formula & symmetry & case & theory & result & experiment \\
\hline
NaLu2Au3 & P4/mmm & - & r²SCAN & calculated density 12.20 g/cc; energy above the lowest-energy combination of other phases 60 meV atom⁻¹; energy of cohesion 4.04 eV per atom; D(EF) 0.67 per eV per atom & - \\
N6Sr & No. 140 & - & HSE & calculated bandgap energy 4.2 eV & - \\
TlPt3O4 & Fm-3m & - & HSE & calculated bandgap energy 2.4 eV & - \\
BrClIRb & No. 62 & - & r2SCAN+rVV10 & static dielectric constant ε0 7 & - \\
filled skutterudite LaOs4P12 & No. 204 & - & r²SCAN & r2SCAN full-QHA average linear CTE at 300 K 6.5 10⁻⁶/K; r²SCAN percentage of the remaining modes' thermal expansion offset at 300 K by modes that stiffen with increasing volume 0.0 % & - \\
Pd2ReTa2 & No. 139 & - & r²SCAN & calculated density 15.89 g/cc; energy above the lowest-energy combination of other phases 40 meV atom⁻¹; energy of cohesion 6.77 eV per atom; D(EF) 0.53 per eV per atom & - \\
FMgRbS & No. 63 & - & HSE & calculated direct band gap 3.81 eV & - \\
SrCd3Ga2 & P6/mmm & - & r²SCAN & formation enthalpy -0.2 eV per atom & - \\
Ba2C6As & P-3m1 & - & r2SCAN+rVV10, from the optical spectrum & Drude plasma frequency 3.63 eV & - \\
LiCl & P63/mmc & - & time-dependent r2SCAN & main peak position of the TDDFT energy-loss function 19.5 eV & - \\
Ba3S4Zn & No. 36 & - & r²SCAN & volume per atom 27 A^3/atom & - \\
r-BN & R3m & - & G₀W₀@r2SCAN & G0W0-corrected r2SCAN minimum direct band gap 6.99 eV; difference between the direct and fundamental band gaps (G0W0 from r2SCAN) 0.57 eV & BN (hexagonal (layered), P63/mmc): smallest direct gap 6.42 eV (film, 300 K, photocurrent excitation spectroscopy) \\
TiVOs2 & Fm-3m & - & GGA-PBE & degree of current spin polarization (negative when minority-spin dominated) 0.0 % & - \\
Fe4Nb4Si7 & No. 139 & - & r²SCAN & maximum magnetic moment on an individual atom 1.62 μ_B; magnetic polarization J 0.00 T; abs(P(EF)) 0.0 %; energy of the lowest non-ferromagnetic order relative to the ferromagnetic state -23 meV per magnetic atom & - \\
PbBeSiO4 & Cc & - & GGA-PBEsol & calculated density 5.97 g/cc & - \\
Ca3Au3SnAs2 & P-62m & - & PBEsol, quasi-harmonic to first order & average linear thermal expansion coefficient at 300 K (PBEsol) 20.0 10⁻⁶/K; PBEsol Grüneisen parameter γ at 300 K 2.36 & - \\
LiNbO3-type O3TiZn & - & - & HSE & calculated bandgap energy 4.7 eV & O3TiZn (R-3): band gap 3.1 eV \\
O2SSc2 & No. 194 & - & the Bethe-Salpeter equation (on r2SCAN's bands) & first bright exciton's total oscillator strength 0.99 per nm³; energy of the lowest singlet exciton relative to the lowest triplet 23.7 meV; polarization-maximized oscillator strength of the lowest bright excitonic transition 1.5 per nm³; Bethe-Salpeter binding energy Eb of the first singlet exciton 0.280 eV; offset of the lowest optically bright exciton above S1 7 meV & - \\
Na2TlSb & Fm-3m & - & r2SCAN+rVV10 & volume per atom 26 A^3/atom & - \\
BaHPPt & No. 198 & temperature: 300, carriers: holes, doping: 19 & r²SCAN & polar optical phonon (POP) fraction of intrinsic hole scattering at 300 K 93 %; Fröhlich scattering rate for holes in the pristine material at 300 K 54.7 per ps; hole deformation potential 0.3 eV; ε_inf specified in the AMSET settings 15.2; DC dielectric constant specified in the AMSET settings 23.2; effective PO phonon energy ħω_PO 17 meV & - \\
LuAlO3 & Pnma & - & r2SCAN+rVV10 & lowest zone-centre optical mode frequency 99 cm⁻¹; highest optical phonon frequency for q → 0 including the nonanalytic term 768 cm⁻¹ & - \\
Ba5Hf3O15Sb2 & No. 12 & - & HSE & calculated direct band gap 3.54 eV & - \\
In2NaPt & No. 225 & - & GGA-PBE & magnetic moment per atom 0.0 μB per atom & - \\
FeS2Tl & No. 12 & - & r2SCANh & band gap calculated with the r2SCANh hybrid functional 2.06 eV; Eg,dir − Eg (r2SCANh) 0.20 eV & - \\
Mg2P2Se6 & R-3 & - & r2SCAN+rVV10 & average electron effective mass 0.66 m0 & - \\
Cs2F6KY & No. 225 & - & r2SCAN+rVV10 & calculated density 4.11 g/cc; energy above the lowest-energy combination of other phases -21 meV atom⁻¹; energy of cohesion 4.85 eV per atom & - \\
B2Li2O5 & No. 5 & - & HSE & calculated direct band gap 7.01 eV & - \\
CuScSn & No. 186 & - & r²SCAN & volume per atom 19 A^3/atom & - \\
Cu4Te4Ti & No. 215 & - & HSE & calculated direct band gap 1.73 eV & - \\
BaCdSe4Ti & No. 82 & start: r²SCAN & G₀W₀@r2SCAN & G0W0-corrected r2SCAN minimum direct band gap 2.14 eV; difference between the direct and fundamental band gaps (G0W0 from r2SCAN) 0.00 eV & - \\
monoclinic WO3 & P21/c & - & HSE & calculated bandgap energy 2.9 eV & band gap 2.75 eV \\
La10Dy2Al3Sn & Pm & - & isotropic Eliashberg theory in r2SCAN & isotropic Eliashberg Tc 7.9 K & - \\